HSE run on cadmium mercury zinc telluride (CdHgZnTe3) in I4mm, at 1 GPa finished: mean density of states in a window of roughly ±0.2 eV centred on EF = 0.307 states/eV per atom
GGA-PBEsol run on La2ScInO6 in P21/c, at 3 GPa (remark: doubtful) finished: direction-averaged hole mass mh (harmonic mean) = 1.367 m₀
r²SCAN run on AgHg2InSe4 in Fmm2 finished: average volume per atom = 28.9 Å3/atom
MS2 run on intermetallic TaPt3 in Pm-3m finished: average volume per atom = 15.3 Å3/atom; vs experimental value: TaPt3 (Pmmn): volume = 15.39 Å³/atom (diffraction)
HSE run on nickel ditelluride in R-3m (remark: doubtful: it includes the strain energy of another functional's geometry) finished: ΔHf = -0.25 eV/atom; vs experimental value: NiTe2 (P-3m1): formation enthalpy = -21 kcal/mol (298 K)
PBEsol+SOC run on intermetallic Sr4RhAg3 in R-3m finished: computed band-gap energy = 0.00 eV
r²SCAN run on ZnPb2Ge2O7 in P-421m, at 6 GPa finished: lowest photon energy hν with α ≥ 10 μm⁻¹ = 4.184 eV, reflectance at 589 nm = 12.96 %, RI at 589 nm = 2.125, k (589 nm) = 0.000, RI at 193 nm = 2.066, k (193 nm) = 1.186
rev-vdW-DF2 run on bismuth indium sulfide (BiInS3) in Cmc21 finished: ΔHf = -0.54 eV/atom
MACE-MPA-0 (machine-learned potential) run on Ag2CoAu9 in C2/m finished: bulk modulus B = 124 GPa
GGA-PBEsol run on Ga6Ba4O12S in I-43m finished: effective mass of electrons = 0.41 m₀
r²SCAN run on intermetallic MnCo2In in Fm-3m finished: calculated density = 8.819 g/cm³, mean NN distance = 2.601 Å, unit-cell parameter a = 6.006 Å, average In-site bond length (8 nearest neighbors) = 2.601 Å
GGA-PBEsol run on ZnH12TeO9 in R3, at 3 GPa finished: average volume per atom = 8.1 Å3/atom